DFT results

* smithsonite (ZnCO3) (R-3c), +0.8% biaxial strain in the (0001) plane: r²SCAN (remark: without LO-TO splitting) top zone-centre optical mode 1409 cm-1 [lab value: unstrained ZnCO3 (R-3c): highest zone-centre phonon = 1408 cm⁻¹ (powder, Raman)]